Compound  Symmetry  System  experiment  Functional  Remark  Result
NbS6Sn2  C2/m, #12  In on the Sn site, sublattice concentration 1/12  -  rev-vdW-DF2  doubtful: the cells may differ in a second way, such as a distortion that only some of them made, so their differences needn't come from the stated change  DOS within ~0.4 eV of E_F 0.250 states/eV per atom
Al4LaNb2 (1 0 0) surface  I4/mmm, #139  film thickness 14.0 Å  -  SG4  -  work function Φ 4.17 eV
Bi5Se8  F-43m, #216  P on the Se site (4-fold site), 12.5% P-doped  -  r2SCAN+rVV10  doubtful: the average over energy may be far from the value at the Fermi level itself, and can even change the other way  DOS within ~0.4 eV of E_F 0.425 states/eV per atom
CdPb3S5Sn  R3m, #160  -  -  DFT (PBEsol)  doubtful: the gap is so narrow that the bands may be inverted  directionally averaged hole effective mass (harmonic mean) 0.207 m₀
In3Ir2 (0001) surface  P-3m1, #164  film thickness 22.0 Å  -  DFT (PBEsol)  -  work function Φ 4.32 eV
AlFe26  Fm-3m  -  -  hybrid DFT (HSE06)  -  DOS within ~0.4 eV of E_F 0.554 states/eV per atom; degree of spin polarisation around E_F -51.37 %; highest spin moment of any atom 3.148 μB
WMo2Se3Te3  -  neutral Te-on-Se antisite (next to 3 Mo) in a sheet, 27-atom cell  -  DFT (r2SCAN)  doubtful  valence band maximum below the vacuum level 5.03 eV
AuLaO (11-20) surface  R-3m, #166  film thickness 6.1 Å  -  MACE-MPA-0 (machine-learned potential)  -  surface formation energy 0.67 J m⁻²
Bi3InS6  P21/m  (010) surface, 8.0 Å film  -  DFT (PBEsol)  -  calculated smallest direct gap 1.315 eV
Au2S4SnSr  I222, #23  -  -  DFT (PBEsol)  doubtful  one-third of the trace of the high-frequency dielectric tensor 7.458; mean long-wavelength refractive index 2.731
NiAu2Zn  P4mm  -  -  PET-OMat-S (machine-learned potential)  -  ΔH_f -0.11 eV atom⁻¹
ScO  R-3m  -  -  DFT-LDA  doubtful: it includes the strain energy of another functional's geometry  ΔH_f -3.22 eV atom⁻¹
CoSc  Pm-3m, #221  W on the Sc site, sublattice concentration 1/16  -  DFT (r2SCAN)  doubtful  substitution energy 0.51 eV
Ta2W3  R-3m  (10-11) surface, 15.0 Å film  -  DFT (PBEsol)  -  work function Φ 3.68 eV
Ag2Rb2Se2Te2Zr  C2, #5  Ba on the Rb site, sublattice concentration 1/8  -  DD-r2SCANH  doubtful  total spin moment per cell 1 μB
Ta3MoAs3P  Cm  -  -  PET-MAD-S 1.6 (machine-learned potential)  -  cell volume per atom 16.7 Å3/atom
Ge3MoSiW (0 1 0) surface  Cm, #8  film thickness 9.8 Å  -  r2SCAN+SOC  -  work function Φ 4.84 eV
Hg4SSe3  Pmm2, #25  As on the Se site (site 1 of 2), sublattice concentration 1/12  -  DFT (r2SCAN)  -  lattice constant a 4.304 Å; unit-cell parameter b 8.616 Å; length of lattice vector c 6.151 Å; average distance from the dopant site to its 4 nearest neighbors 2.552 Å; per-atom volume change ΔV/V_0 -0.441 %
Au2HfZr3 (1 1 0) surface  P4mm, #99  film thickness 9.2 Å  -  hybrid DFT (HSE06)  doubtful: it includes the strain energy of another functional's geometry  surface formation energy 1.96 J m⁻²
Cd4MgO5 (0 0 1) surface  I4/mmm, #139  film thickness 11.5 Å  -  MACE-MPA-0 (machine-learned potential)  -  surface formation energy 0.43 J m⁻²
Cu2S2SeSn  Cmc2_1, #36  -  -  hybrid DFT (HSE06)  -  calculated smallest direct gap 0.603 eV; directionally averaged hole effective mass (harmonic mean) 0.278 m₀
ZrTe5  Cmcm  Pd substituting for Zr, 25% Pd  -  vdW-DF2  -  calculated E_LUMO − E_HOMO 0.000 eV
BaBi2Sn  Cmcm, #63  -  -  DFT (PBEsol)  -  lowest Γ-point phonon frequency excluding acoustic modes (imaginary reported as negative) 27.30 cm-1
Cu4GdYb  I-4m2, #119  -  -  TM  4f moments left out  DOS within ~0.4 eV of E_F 0.733 states/eV per atom; degree of spin polarisation around E_F -6.70 %; highest spin moment of any atom 6.838 μB
chalcopyrite-type P2SiZn  -  Mg on the Zn site, sublattice concentration 1/8  undoped P2SiZn (I-42d): band gap = 2.07 eV (experimental pseudodirect gap quoted from Landolt-Börnstein)  DFT (r2SCAN)  doubtful  calculated largest eigenvalue gap in the neighborhood of the Fermi level 1.567 eV
SZr  P4/nmm, #129  W on the Zr site, sublattice concentration 1/16  -  r2SCAN+SOC  doubtful: it includes the strain energy of another functional's geometry  substitution energy 3.54 eV
CuS7SiY3  P6_3, #173  As on the S site (site 2 of 3), sublattice concentration 1/14  -  DFT (r2SCAN)  -  total spin moment per cell 1 μB; highest spin moment of any atom 0.255 μB
MgMnBi2S4Br2  C2/m  (010) surface, 7.8 Å film  -  DFT (PBEsol)  not the ground state  EA 4.19 eV
Ir2Mg3Y3Zn  P31m, #157  neutral Y-site vacancy, 27-site supercell  -  DFT (r2SCAN)  -  DOS within ~0.4 eV of E_F 0.592 states/eV per atom
tetragonal O3SrTi  -  La on the Sr site, sublattice concentration 1/8  -  DD-r2SCANH  doubtful  total spin moment per cell 0.500 μB; highest spin moment of any atom 0.055 μB
RuPt2Ni2Al5  P4mm  (110) surface, 4.2 Å film  -  hybrid DFT (HSE06)  -  DOS within ~0.2 eV of E_F 0.417 states/eV per atom
HgMg2SeTe4Zn2  Cm, #8  -  -  DFT (PBEsol)  -  ΔH_f -0.54 eV atom⁻¹